{"formula": "MnFe3", "sg": "#65", "xc": "WC", "remark": "doubtful", "density of states N(E) averaged over approximately EF ± 0.2 eV [states/eV per atom]": 1.681, "Fermi velocity averaged over the Fermi surface [10⁵ m/s]": 2.900}
{"formula": "2H-CuAlO2", "xc": "HSEsol", "computed band gap [eV]": 3.54}
{"formula": "Na3BrI2", "sg": "#164", "xc": "PBE", "computed lowest direct band-gap energy E_dir [eV]": 3.366}
{"formula": "Sn3SiC2", "sg": "P3m1", "case": "at 2 GPa", "xc": "rVV10", "remark": "doubtful", "density of states N(E) averaged over approximately EF ± 0.2 eV [states/eV per atom]": 0.286}
{"formula": "In6PAs2Sb3", "sg": "P3m1", "xc": "PET-OMat-S (machine-learned potential)", "C44 [GPa]": 18.62, "νH": 0.296, "empirical-model Hv [GPa]": 3.007, "polycrystalline longitudinal sound velocity [km/s]": 3.612, "speed of sound (shear waves, polycrystal) [km/s]": 1.945, "Debye temperature from elastic constants [K]": 202.7}
{"formula": "RhCo3", "sg": "#65", "xc": "r2SCAN", "density of states N(E) averaged over approximately EF ± 0.2 eV [states/eV per atom]": 0.833, "Fermi velocity averaged over the Fermi surface [10⁵ m/s]": 3.773, "electron spin polarization in an energy window around EF [%]": -59.07, "largest atomic spin magnetic moment [Bohr magnetons]": 2.018}
{"formula": "ZrS2", "case": "isolated sheet", "xc": "HSE06@PBE", "valence band maximum below the vacuum level [eV]": 6.93}
{"formula": "In8P3As5", "sg": "#6", "xc": "PET-OMat-S+D3(BJ) (machine-learned potential)", "average volume per atom [Å^3/atom]": 27.4}
{"formula": "Sr2PdZnSi6", "sg": "#8", "case": "external pressure of 15 GPa", "xc": "PET-OMat-S (machine-learned potential)", "average volume per atom [Å^3/atom]": 16.6}
{"formula": "α-Al", "case": "(001) in-plane biaxial strain of +2%", "xc": "r2SCAN", "average volume per atom [Å^3/atom]": 16.3, "experimental value": "unstrained Al (Fm-3m): volume = 16.41 Å³/atom (diffraction)"}
{"formula": "Co4NiRuCu2", "sg": "#10", "xc": "LDA", "computed band gap [eV]": 0.00}
{"formula": "NaCl-type NaI", "case": "external pressure of 3 GPa", "xc": "LDA", "average volume per atom [Å^3/atom]": 27.4, "experimental value": "NaI (Fm-3m) at ambient pressure: volume = 33.90 Å³/atom (diffraction)"}
{"formula": "SrCaF4", "sg": "#129", "xc": "GW (G0W0@PBE)", "computed lowest direct band-gap energy E_dir [eV]": 10.35}
{"formula": "PbZnS2", "sg": "#166", "xc": "PBE", "remark": "doubtful: the gap is so narrow that the bands may be inverted", "electron effective mass m* [m₀]": 0.21}
{"formula": "TiSiC2", "sg": "#156", "case": "(11-20) in-plane biaxial strain of +0.8%", "xc": "PBEsol", "remark": "doubtful: the k-points may have missed a band edge, or a crossing of bands", "computed band gap [eV]": 1.06}
{"formula": "corundum-type In2O3", "sg": "R-3c", "case": "+2% biaxial strain in the (0001) plane, other dimensions held", "xc": "PBE0@PBE", "computed lowest direct band-gap energy E_dir [eV]": 2.849, "experimental value": "unstrained In2O3 (Ia-3): band gap = 2.7 eV"}
{"formula": "YNbO4", "sg": "#88", "case": "in the unit cell of YVO4", "xc": "PBEsol", "remark": "without LO-TO splitting", "maximum zone-center phonon frequency (no LO-TO splitting) [cm⁻¹]": 815, "experimental value": "unstrained YNbO4 (M fergusonite (monoclinic), C2/c): highest zone-centre phonon = 815 cm⁻¹ (powder, Raman-active modes only, Raman spectroscopy)"}
{"formula": "MnCoNi6", "sg": "P4/mmm", "case": "+0.8% biaxial strain in the (001) plane", "xc": "PBEsol", "density of states N(E) averaged over approximately EF ± 0.2 eV [states/eV per atom]": 1.192, "electron spin polarization in an energy window around EF [%]": -61.39, "largest atomic spin magnetic moment [Bohr magnetons]": 3.245, "ΔE vs. the undeformed cell [meV/atom]": 1.081, "mean in-plane stress σ∥ (positive = tensile) [GPa]": 2.057}
{"formula": "HfMo2N3", "sg": "Cm", "xc": "PET-MAD-S 1.6 (machine-learned potential)", "arithmetic mean of the Voigt and Reuss shear moduli [GPa]": 151.1, "E_VRH [GPa]": 381.8, "relative energy taking the C2/m atomic ordering with 33% unlike-species pairs as zero [meV/atom]": -18.52, "νH": 0.264, "polycrystalline longitudinal sound velocity [km/s]": 6.648, "speed of sound (shear waves, polycrystal) [km/s]": 3.768}
{"formula": "Sr2HfMnO6", "sg": "#123", "xc": "PBEsol", "remark": "not the ground state", "largest atomic spin magnetic moment [Bohr magnetons]": 2.693}
{"formula": "SnGe", "sg": "F-43m", "xc": "PBE", "average volume per atom [Å^3/atom]": 30.0}
{"formula": "TaNb5C3N3", "sg": "#8", "xc": "SevenNet-0 (machine-learned potential)", "formation energy from the elements [eV/atom]": -0.79}
{"formula": "cubic Hf3N4", "xc": "PBEsol", "average volume per atom [Å^3/atom]": 10.4, "experimental value": "volume = 10.75 Å³/atom (diffraction)"}
{"formula": "Ca3AuN", "sg": "Pm-3m", "xc": "revTPSS", "density of states N(E) averaged over approximately EF ± 0.2 eV [states/eV per atom]": 0.534}